DFT results

| Formula | Space group | Case | Theory | Remark | Result | lab value |
|---|---|---|---|---|---|---|
| NaCl-type GdAs | - | - | HSE06+D3 | - | local spin moment on Gd 7.04 μ_B | - |
| monoclinic W2LuKO8 | - | - | PBE+D3 | - | lattice parameter a 10.705 Å; unit cell dimension b 10.276 Å; unit-cell edge length c 7.521 Å; interaxial angle β 130.97 deg | a = 10.576, b = 10.214, c = 7.487 Å (single crystal, single-crystal X-ray diffraction, on the paper's own axes) |
| cubic BeTe | F-43m, #216 | - | r²SCAN-L | - | theoretical lowest direct bandgap 3.84 eV | smallest direct gap = 4.1 eV (zinc blende, 300 K, optical reflection) |
| Heusler Ru2MnSi | Fm-3m | - | r2SCAN | - | local spin moment on Mn 3.31 μ_B | - |
| B2 ZrRu | Pm-3m | - | r2SCAN | - | cohesive energy 6.71 eV per atom | - |
| 1T-CrTe2 | P-3m1, #164 | - | PBE | - | heat of formation -0.19 eV per atom | - |
| orthorhombic CsPbBr3 | Pnma | - | revPBE+D3 | - | low-frequency dielectric constant 19.5 | static permittivity = 20.5 (MHz dielectric measurement) |
| rocksalt CaS | - | - | HSEsol | - | lattice parameter a 5.646 Å | a = 5.689 Å (rock salt, 298 K, X-ray diffraction) |
| TmPt2 | Fd-3m | - | r²SCAN+D3 | - | lattice parameter a 7.550 Å | a = 7.556 Å (diffraction) |
| ZnSc2S4 | Fd-3m | on the r2SCAN structure | evGW0 | - | theoretical lowest direct bandgap 2.31 eV | band gap = 2.07 eV (powder, diffuse reflectance) |
| cubic CdF2 | - | - | PBE | - | heat of formation -2.17 eV per atom | formation enthalpy = -164.9 kcal/mol, or -2.384 eV/atom (298 K) |
| orthorhombic CuLa3O2S3 | Pnma, #62 | r²SCAN-relaxed geometry | B3LYP | - | theoretical lowest direct bandgap 2.32 eV | - |
| fcc Pd | - | - | PBE | - | mean atomic volume 15.3 Å3/atom | volume = 14.75 Å³/atom (diffraction) |
| tetragonal NbTbBa2O6 | I4/m, #87 | - | RPBE | 4f levels left out | theoretical lowest direct bandgap 3.09 eV | - |
| Ca2CuO3 | Immm | - | r²SCAN+D4 | - | K_0 127 GPa | - |
| monoclinic ZrO2 | P21/c | - | PBE | - | K_0 187 GPa | bulk modulus = 187 GPa (single crystal, average of single-crystal elastic constants from Brillouin scattering) |
| rhombohedral TbRbSe2 | R-3m, #166 | - | LDA | 4f levels left out | theoretical lowest direct bandgap 2.32 eV | - |
| sylvite (KCl) | - | - | r2SCAN | - | lattice parameter a 6.289 Å | a = 6.278 Å (NaCl structure) |
| tetragonal Sn2Mn | I4/mcm, #140 | - | optB86b-vdW | - | local spin moment on Mn 2.58 μ_B | ordered moment = 2.33 μB (for Mn, neutron diffraction) |
| scacchite (MnCl2) | R-3m, #166 | - | revTPSS | - | mean atomic volume 28.8 Å3/atom | - |
| orthorhombic CaBr2 | - | - | AM05 | - | lattice parameter a 6.641 Å; unit cell dimension b 6.899 Å; unit-cell edge length c 4.342 Å | a = 6.584, b = 6.871, c = 4.342 Å (diffraction, on the paper's own axes) |
| gamma'-MoC | P63/mmc | - | r²SCAN0 | - | lattice parameter a 3.002 Å; unit-cell edge length c 10.463 Å | a = 2.932, c = 10.97 Å (γ′, hexagonal, x-ray diffraction) |
| NaCl-type SrO | - | - | vdW-DF-cx | - | mean atomic volume 16.9 Å3/atom | volume = 14.99 Å³/atom (diffraction) |
| ThMn12-type Be12Ti | - | - | HSE06+D3 | - | heat of formation -0.16 eV per atom | - |